DFT results

According to HSE06+D3(BJ), C₁₆H₂₀S₂ [P-1] (pressure: 4 GPa) has a volume per atom of 7.6 Å³/atom.

According to DFT-r2SCAN, Rh₆SbTa [P4/mmm] (uniaxial strain ε = -3.6% along [110]) has an electronic DOS in a window of about ±0.2 eV centered on the Fermi energy of 0.583 states/eV per atom, an energy difference ΔE with respect to the unstrained lattice of 25.02 meV/atom and a uniaxial stress (tension positive) of -15.80 GPa.

According to PBEsol+DMFT, Co₂CuHf₄ [R-3m] (uniaxial strain ε = -2.4% along [0001]) has a largest lasting magnetic moment of any d shell in the paramagnetic regime of 0.238 μ_B, a largest instantaneous d-electron local moment of 1.453 μ_B and a quasiparticle mass enhancement of 1.168.

According to GW (G₀W₀@PBE), AuRbSe [Cmcm] ((001) biaxial strain, ε = +2%) has a calculated Eg^dir of 3.090 eV.

At the PBEsol+DMFT level, MnNiSe2O8 [P-3m1] (remark: not the ground state) shows a calculated bandgap of 4.32 eV.

According to DFT-PBEsol, FeIrNi₆ [P4/mmm] has a net magnetic moment μ of 0.88 μB per atom.

According to PET-MAD-S 1.6 (machine-learned potential), Ag3SeH [Pm-3m] has a Voigt–Reuss–Hill shear modulus of 10.10 GPa, a Young's modulus (Voigt–Reuss–Hill average) of 29.14 GPa, a c11 of 99.52 GPa, a c12 of 76.71 GPa, a c44 of 9.31 GPa and a VRH Poisson's ratio of 0.442.

According to DFT-PBEsol, Cu₂S₄SiSr [I-42m] has a strong optical absorption onset E_onset at 10 μm⁻¹ of 2.413 eV, a reflectance at 589 nm of 29.44 %, a RI at 589 nm of 3.370, a k at 589 nm of 0.086, a RI at 193 nm of 2.382 and a k at 193 nm of 1.838.

At the DFT (LDA) level, CrBrI2 [Ama2] (remark: not the ground state) shows a net magnetic moment μ of 0.75 μB per atom.

At the BLYP level, B2 RuV (pressure: 8 GPa) shows a volume per atom of 13.7 Å³/atom. When RuV (Pm-3m) at ambient pressure is measured, the volume is 13.50 Å³/atom (diffraction).

According to N12, AlNY₃ [Pm-3m] has an electronic DOS in a window of about ±0.2 eV centered on the Fermi energy of 0.388 states/eV per atom, a Voigt–Reuss–Hill shear modulus of 69.82 GPa, a Young's modulus (Voigt–Reuss–Hill average) of 168.8 GPa, a c11 of 198.3 GPa, a c12 of 46.00 GPa and a c44 of 65.88 GPa.

At the rSCAN level, Br₃Cl₄Cs₄IPb₂ [Amm2] (remark: doubtful: it includes the strain energy of another functional's geometry) shows a formation enthalpy of -1.78 eV atom⁻¹.

At the HSE12 level, PtGeTe [Pca21] shows an average electron effective mass of 0.40 m_0.

At the DFT (LDA) level, L12 Fe₃Ga [Pm-3m] (uniaxial strain ε = -1.5% along [111]) shows a net magnetic moment μ of 1.60 μB per atom.

At the vdW-DF2 level, NiPdSi [P4/nmm] shows a c33 of 256.2 GPa, a c44 of 54.38 GPa, a VRH Poisson's ratio of 0.329, a vL (polycrystal) of 5.200 km s⁻¹, a shear sound speed (polycrystalline) of 2.626 km s⁻¹ and a Debye temperature derived from elastic moduli of 363.8 K.

At the DFT-PBEsol level, Cd₂MgO₄Sn [Imm2] (pressure: 10 GPa) shows an electronic DOS in a window of about ±0.2 eV centered on the Fermi energy of 0.124 states/eV per atom.

According to PET-OMat-S (machine-learned potential), MnS [Fm-3m] (remark: not the ground state) has a bulk modulus B of 62 GPa. In experiments on it, the bulk modulus is 72 GPa.

According to DFT (LDA), C14H8N2Se3 [Pca21] (at 4 GPa) has an average electron effective mass of 2.48 m_0.

According to r2SCAN+rVV10, Na3CrCl6 [P-31c] has a net magnetic moment μ of 0.30 μB per atom.

According to DFT-PBEsol, CoPt₂W [Cmcm] (pressure: 2 GPa) has an electronic DOS in a window of about ±0.2 eV centered on the Fermi energy of 0.894 states/eV per atom, a spin polarization near the Fermi level of -33.63 %, a highest spin moment of any atom of 0.401 μ_B, a magnetocrystalline anisotropy energy (positive for an easy axis) of -0.066 meV/atom, a MAE per unit volume (positive for easy-axis anisotropy) of -0.766 MJ/m³ and an orbital part of the moment on the most strongly magnetic element of 0.013 μ_B.

According to HSE03, HfPd5Al4 [P4/mmm] has an electronic DOS in a window of about ±0.2 eV centered on the Fermi energy of 0.404 states/eV per atom.

At the evGW0@r2SCAN level, BaSe [P6₃/mmc] shows a calculated bandgap of 3.05 eV. Measurements on BaSe (cubic) find a band gap of 3.6 eV (70 K, direct).

According to PET-MAD-S 1.6 (machine-learned potential), CdCu₂GeSe₂Te₂ [Fmm2] (remark: without LO-TO splitting) has a highest-frequency Γ mode without LO–TO splitting of 234 cm⁻¹.

At the PBEsol+D3(BJ) level, C₈H₁₀N₂O₆ [P1] (pressure: 3 GPa) shows a calculated bandgap of 1.83 eV.

At the AM05 level, Ag₃IrPt₆ [P3m1] shows a calculated bandgap of 0.00 eV.

At the DFT-HSE06 level, Ba3GeO [Pnma] (+1.2% shear strain between [001] and [100]) shows a calculated bandgap of 0.69 eV. When Ba3GeO (Pnma) is measured, the optical gap is 0.58 eV (at an unstated temperature, by diffuse reflectance, on a polycrystal).

According to rVV10, CS₂ [P4₂/mnm] (pressure: 1 GPa) (remark: doubtful) has a mh* (harmonic average over directions) of 0.827 m_0.

According to DFT-r2SCAN, Cr₅Ir [P4/mmm] ((100) plane strained biaxially by -3%, remaining dimensions unchanged) (remark: doubtful) has a calculated bandgap of 0.00 eV.

At the SevenNet-l3i5 (machine-learned potential) level, CdKN₃O₆ [R3] shows a bulk modulus B of 27 GPa.

At the r2SCAN+D4 level, Mg₂SSeTe₃Zn₃ [C222₁] (remark: doubtful: it includes the strain energy of another functional's geometry) shows a formation enthalpy of -0.84 eV atom⁻¹.

At the OFR2 level, Ag₄Fe₂SSe₇Sn₂ [Pm] (pressure: 4 GPa) shows a net magnetic moment μ of 0.00 μB per atom.

According to rSCAN, MgZnMo2O8 [P2] has a volume per atom of 10.8 Å³/atom.